Calculated properties

| crystal | symmetry | case | experiment | functional | remark | result |
|---|---|---|---|---|---|---|
| TiNb3C2P2 | P3m1 | - | - | optPBE-vdW | - | energy of formation -0.93 eV per atom |
| InAuNiSn | P3m1 | - | - | OFR2 | - | volume 19.2 Å³ per atom |
| SnIn2Se4 | R-3m | - | - | rVV10 | - | bulk modulus 39 GPa |
| MnAsSe4 | P-1 | - | - | r2SCAN+SOC | - | density of states within about 0.4 eV of the Fermi level 0.308 states/eV per atom; largest spin moment on one atom 3.161 μB; largest orbital moment on one atom, in size 0.023 μB |
| ScHfTaO6 | P42nm | uniaxial strain ∥ [100]: +4.5% | - | GW (G0W0 from r2SCAN) | - | theoretical band gap 5.11 eV |
| Ti3Ru2Ir | P4/mmm | - | - | PET-OMAD-S (machine-learned potential) | - | energy of formation -0.78 eV per atom |
| BeTe | F-43m | +1% biaxial strain parallel to (111) | - | PET-OMAD-S+D3(BJ) (machine-learned potential) | - | volume 21.6 Å³ per atom |
| Cu3Au-type PdCu3 | - | - | volume = 12.56 Å³/atom (diffraction) | PET-MAD-S 1.6 (machine-learned potential) | - | volume 12.4 Å³ per atom |
| MgZn3Se2Te2 | P3m1 | -3.6% biaxial strain in the (0001) plane | - | vdW-DF-cx | - | volume 26.1 Å³ per atom |
| PbMg3SeTe3 | P3m1 | - | - | GGA-PBEsol | without LO-TO splitting | top optical phonon 288 cm⁻¹ |
| Bi4P2S3 | P-3m1 | - | - | PET-MAD-S 1.6+D3(BJ) (machine-learned potential) | without LO-TO splitting | top optical phonon 269 cm⁻¹ |
| Ti2Sn | P63/mmc | +3% (0001) biaxial strain, out-of-plane dimension fixed | - | GGA-PBEsol | without LO-TO splitting | top optical phonon 284 cm⁻¹ |